Calculated properties

Cu3BiS3 (P212121, No. 19), Cl_S (site 2 of 3), 1 out of 12 by DFT-PBE → unit-cell parameter a 6.923 Å, lattice parameter b 7.702 Å, c 10.47 Å, ⟨d_NN⟩ (dopant site, 4-fold coordination) 2.772 Å, per-atom volume change ΔV/V_0 0.177 %
NiCoB2 (P21/m, No. 11) by PET-OMat-S (machine-learned potential) → formation energy -0.30 eV per atom
FeCo5 (P2/m), (001) surface, 12.0 Å film by DFT-PBEsol → work function 5.21 eV
MgInAlO4 (R3m, No. 160), (11-20) facet, 5.0 Å slab by DFT-PBE → γ_surf 1.18 J/m2
ordered Al0.75Ga0.25As (Pm-3m, No. 221) by DFT-PBE (remark: doubtful) → formation energy referenced to the Fm-3m phases of AlAs and GaAs 2.893 meV atom⁻¹
Bi3Se4 (R-3m, No. 166), two-dimensional structure, 1-layer by PBE+D3(BJ) → formation energy -0.27 eV per atom
diamond cubic Si by PET-OMat-S (machine-learned potential) → cell volume per atom 20.4 A^3/atom; vs measured: volume = 20.02 Å³/atom (300 K, diffraction)
BiSb (R3m, No. 160) by r2SCAN+rVV10 (remark: doubtful: the gap is so narrow that the bands may be crossed or inverted) → calculated E_gap 0.11 eV
ordered Hf0.5Zr0.25Ti0.25O2 (P2/m, No. 10) by DFT-PBEsol → cell volume per atom 12.0 A^3/atom
ordered Mg0.2Cd0.8S0.2Te0.8 (Cm, No. 8), (010) facet, 4.6 Å slab by DFT-r2SCAN → γ_surf 0.26 J/m2
LaIrNiAs2 (P4/nmm), (100) surface, 6.5 Å film by DFT-PBE → γ_surf 1.01 J/m2
CdGeN2 (P3m1, No. 156), C_N (next to 1 Ge), 12.5% C substitution by DFT-PBEsol → unit-cell parameter a 3.267 Å, c 5.829 Å, mean dopant–nearest-neighbour distance 1.842 Å, per-atom volume change ΔV/V_0 0.429 %
Ba2ZrNbO6 (Fm-3m, No. 225), Sb_Nb, 1 out of 4 by DFT-r2SCAN → near-Fermi-level density of states (DOS, window half-width ≈ 0.4 eV) 0.142 states/eV per atom
ordered Hf0.5Ti0.5Si0.5Ge0.5 (P1, No. 1), V_Ge^{0} (next to 3 Hf, 2 Si and 4 Ti), 32 atoms/cell by DFT-PBEsol → mean outward relaxation of the nearest neighbours around the defect -0.047 Å, largest atomic shift in the host crystal 0.226 Å
Hf5C2N3 (C2/m, No. 12), V_C^{0}, 30 atoms/cell by DFT-r2SCAN → near-Fermi-level density of states (DOS, window half-width ≈ 0.4 eV) 0.245 states/eV per atom
CdO (F-43m), (110) surface, 7.1 Å film by DFT-HSE06 → IP 6.57 eV
beta-Si3N4, (0001) facet, 4.4 Å slab by PBE+D3(BJ) → IP 5.84 eV
ordered In0.6Ga0.4As (Cm, No. 8), (010) facet, 4.2 Å slab by PET-OMAD-S (machine-learned potential) → γ_surf 0.49 J/m2
La2Sb (I4/mmm, No. 139), (100) facet, 7.0 Å slab by revPBE → work function 1.94 eV
monoclinic Ni3Se4, (001) facet, 15.8 Å slab by DFT-PBEsol → near-Fermi-level density of states (DOS, window half-width ≈ 0.2 eV) 0.621 states/eV per atom
Si2C (C2221, No. 20), (010) facet, 3.7 Å slab by DFT-PBE (remark: doubtful) → work function 4.52 eV
Na2ZnGeO4 (C2221) by SevenNet-0 (machine-learned potential) → cell volume per atom 14.1 A^3/atom; vs measured: Na2ZnGeO4 (Pc): volume = 13.26 Å³/atom (diffraction)
HfSSe (P3m1), Br substituting for S, 1 in 9 by LAK (remark: doubtful) → net spin magnetization integrated over the cell 0.427 Bohr magnetons, maximum atom-resolved spin moment 0.034 Bohr magnetons
YScAl2N4 (R-3m, No. 166), (11-20) facet, 6.2 Å slab by MACE-MPA-0+D3(BJ) (machine-learned potential) → γ_surf 2.17 J/m2